DFT results

NaZr3N3H (Pm-3m, #221) was studied in r2SCAN, where its cell volume per atom equals 11.9 A^3/atom.
Within PBEsol, LiMgPtGa (P-3m1) is found to have a cell volume per atom of 16.4 A^3/atom.
LiMgAlP2 (P21/c, #14) was studied in r2SCAN, where its cell volume per atom equals 18.8 A^3/atom.
Within r2SCAN, RbSc3Ti2N6 (P-3m1, #164) is found to have a cell volume per atom of 11.9 A^3/atom.
Ca3Al2Hf2SiO12 (I41/acd, #142) was studied in r2SCAN, where its cell volume per atom equals 12.0 A^3/atom.
Within r2SCANh, Sr8HgSn7O24 (P-1, #2) is found to have a cell volume per atom of 13.3 A^3/atom.
Within r2SCAN+rVV10, BaPbS2 (I41/amd, #141) is found to have a cell volume per atom of 29.4 A^3/atom.
Within HSE06, Hf2N2Te (C2/c, #15) is found to have a cell volume per atom of 18.7 A^3/atom.
Within r2SCAN+rVV10, NaBiO3 (R-3c, #167) (spin polarization neglected) is found to have a cell volume per atom of 14.4 A^3/atom. Experimentally, NaBiO3 (R-3) has a volume of 14.30 Å³/atom (diffraction).
Within r2SCAN, Ni3Al2Si2 (R-3m) is found to have a cell volume per atom of 12.3 A^3/atom.
Within r2SCAN, RhBe2Al (Fm-3m, #225) is found to have a cell volume per atom of 10.9 A^3/atom.
Within r2SCAN, Ti6ON (P-31c, #163) is found to have a cell volume per atom of 13.6 A^3/atom.
UCoC2 (P4/nmm, #129) was studied in r2SCAN, where its cell volume per atom equals 11.0 A^3/atom.
BaB3 (P4/mmm, #123) (spin polarization neglected) was studied in r2SCAN+rVV10, where its cell volume per atom equals 16.3 A^3/atom.
Ba16TiOsW6O40 (Cm, #8) was studied in r2SCAN, where its cell volume per atom equals 15.4 A^3/atom.
CaMgTe2 (R-3m) was studied in r2SCAN+rVV10, where its cell volume per atom equals 28.9 A^3/atom.
K4IrCuSn9 (P4/nmm, #129) was studied in r2SCAN+rVV10, where its cell volume per atom equals 35.3 A^3/atom.
Within HSE06, ordered Cs0.5Rb0.5In0.5Ga0.5O2 (I-4, #82) is found to have a cell volume per atom of 18.8 A^3/atom.
Within r2SCAN+rVV10, TlW2O6F (C2, #5) is found to have a cell volume per atom of 14.9 A^3/atom.
AlSbO3 (R-3, #148) was studied in rev-vdW-DF2, where its cell volume per atom equals 14.3 A^3/atom.
NaSc9N9 (P4/mmm) was studied in r2SCAN, where its cell volume per atom equals 12.3 A^3/atom.
Rb2Sn2O3 (R-3m, #166) was studied in HSE06, where its cell volume per atom equals 23.7 A^3/atom. Measurements on it find a volume of 23.07 Å³/atom (diffraction).
Zr3Ti2NiSb3 (P63/mcm, #193) was studied in r2SCAN, where its cell volume per atom equals 19.4 A^3/atom.
ReAg6Al2 (I4/mmm) was studied in PBEsol, where its cell volume per atom equals 15.9 A^3/atom.